First-principles data

PbSbAsO6 (space group P-31c) / GGA-PBEsol (remark: doubtful: the cell and its end members may not have kept one structure) / mixing enthalpy with respect to P-31m PbAs2O6 and P-31m PbSb2O6: 11.56 meV per atom
SnBi4Te7 (space group P-3m1) / rev-vdW-DF2 / cell parameter a: 4.438 Å / lattice constant c: 24.13 Å; vs observed: a = 4.392, c = 23.99 Å
tetragonal HfZrGe2O8 (space group I-4, tetragonal), substitutional phosphorus on the oxygen site (PO) (site 1 of 2), 1 in 16 / GGA-PBEsol (remark: doubtful) / energy of substitution: 6.87 eV
Ti2InC MAX phase (11-20), 6.2 Å film / GGA-PBEsol / γ_surf: 2.42 J/m2
jadeite (NaAlSi2O6) (space group C2/c, monoclinic), neutral vacant silicon site (VSi), 40-atom cell, from the pure elements / PET-OMat-S+D3(BJ) (machine-learned potential) / formation energy: 15.01 eV
monoclinic Ge4Si3C (010) (space group Cm, monoclinic), 7.5 Å film / DFT-LDA / work function: 4.61 eV
β-silicon nitride (space group P63/m, hexagonal) / r²SCAN+D4 / cell volume per atom: 10.3 Å^3/atom; vs observed: volume 10.39 Å³/atom (200 K, diffraction)
zinc-blende indium(III) phosphide (110), 10.4 Å film / GGA-PBEsol / γ_surf: 0.70 J/m2; vs observed: surface energy 0.86 J/m² (single crystal, (110) face, indentation bend fracture)
orthorhombic intermetallic TaW (010) (space group Cmmm, orthorhombic), 6.9 Å film / GGA-PBEsol / average nearest-neighbor distance: 2.733 Å / film thickness (nucleus to nucleus): 4.618 Å / shortest interatomic distance d_min: 2.699 Å
KLaC2O6 (space group Cm) / GGA-PBEsol (remark: without LO-TO splitting) / highest-frequency Γ mode without LO–TO splitting: 1627 cm⁻¹
OsSbSe (space group P21/c), (010) surface, 9.5 Å film / HSE06 hybrid DFT / calculated energy gap: 0.00 eV
trigonal Si4Ge3Sn (space group P3m1, trigonal), substitutional arsenic on the germanium site (AsGe) (site 1 of 3), 1 in 12 / GGA-PBEsol / energy of substitution: 0.43 eV
hexagonal barium gallium nitride Ba3GaN3 (0001) (space group P63/m, hexagonal), 5.7 Å film / GGA-PBEsol / electron affinity: 1.95 eV
InBP2 (space group P3m1) / PET-OMat-S (machine-learned potential) / Hill shear modulus: 43.69 GPa / modulus of elasticity (Hill average): 110.9 GPa / C11: 113.1 GPa / C12: 34.72 GPa / C13: 65.05 GPa / C33: 225.5 GPa
rhombohedral Ge5SSe2Te2 (11-20) (space group R3m, rhombohedral), 4.0 Å film / WC / ionization potential (IP): 4.87 eV
cubic chromium metal (space group Im-3m, cubic) / r2SCAN meta-GGA / density of electronic states g(E) within roughly 0.4 eV on either side of the Fermi level: 0.691 states/eV per atom
Fe2STe, 2D sheet / WC (remark: doubtful) / calculated energy gap: 0.00 eV
hexagonal intermetallic In2Bi (11-20) (space group P-6m2, hexagonal), 8.1 Å film / r2SCAN meta-GGA / density of electronic states g(E) within roughly 0.2 eV on either side of the Fermi level: 0.475 states/eV per atom
monoclinic HZO (010) (space group P21/m, monoclinic), 5.4 Å film / HSE06@PBE / calculated lowest direct bandgap: 5.572 eV
Hf2ZrC3 (space group P-3m1), W substituting for Zr, 1 in 4 / TPSS / density of electronic states g(E) within roughly 0.4 eV on either side of the Fermi level: 0.201 states/eV per atom
orthorhombic intermetallic IrRh (space group Pmmm, orthorhombic) / GGA-PBE / cell parameter a: 2.722 Å / unit cell dimension b: 3.854 Å / lattice constant c: 8.161 Å / calculated density: 17.17 g/cm³ / average nearest-neighbor distance: 2.716 Å / shortest interatomic distance d_min: 2.713 Å
trigonal hafnium titanium nitride HfTi2N3 (10-10) (space group P-3m1, trigonal), 10.6 Å film / DFT-LDA (remark: doubtful: it includes the strain energy of another functional's geometry) / γ_surf: 3.13 J/m2
InAgTe2 (space group P-421m), (100) surface, 7.3 Å film / PET-OMAD-S (machine-learned potential) / γ_surf: 0.12 J/m2
rhombohedral BiSbSe3 (space group R3m, rhombohedral), 2D sheet, 3 layers / PBE+D3(BJ) (remark: doubtful) / electron affinity: 4.98 eV
Hf3Zr2N5 (space group Immm), neutral Hf vacancy (site 1 of 2), 30-atom cell / rSCAN / density of electronic states g(E) within roughly 0.4 eV on either side of the Fermi level: 0.254 states/eV per atom
monoclinic magnesium cadmium mercury iodide Mg2CdHgI8 (space group Pm, monoclinic) / revPBE+D3 / formation energy from the elements: -1.08 eV atom⁻¹
anti-NiAs-type niobium mononitride (10-10), 10.2 Å film / rVV10 / density of electronic states g(E) within roughly 0.2 eV on either side of the Fermi level: 0.533 states/eV per atom
rhombohedral cadmium tin telluride CdSnTe2 (11-20) (space group R-3m, rhombohedral), 6.7 Å film / WC / density of electronic states g(E) within roughly 0.2 eV on either side of the Fermi level: 0.347 states/eV per atom
MnZnPCl (space group R3m), sheet, 3 layers / DFT-LDA (remark: not the ground state; doubtful) / work function: 5.10 eV
ZrTiS2Se2 (space group P-3m1), neutral H interstitial, 24-atom cell, from the pure elements / PET-OMat-S (machine-learned potential) (remark: doubtful: it includes the strain energy of another functional's geometry) / formation energy: 0.62 eV
diamond-cubic germanium (111) (space group Fd-3m, cubic), 6.6 Å film, hydrogen-capped / GGA-PBEsol / ionization potential (IP): 4.61 eV
hexagonal intermetallic BaFeNiAl9 (space group P-6m2, hexagonal), neutral iron on the aluminum site (FeAl) (next to 8 Al and 2 Fe), 24-atom cell / GGA-PBEsol / average displacement of first-nearest-neighbor atoms away from the defect site: -0.042 Å / maximum displacement of a host atom from its unrelaxed position: 0.095 Å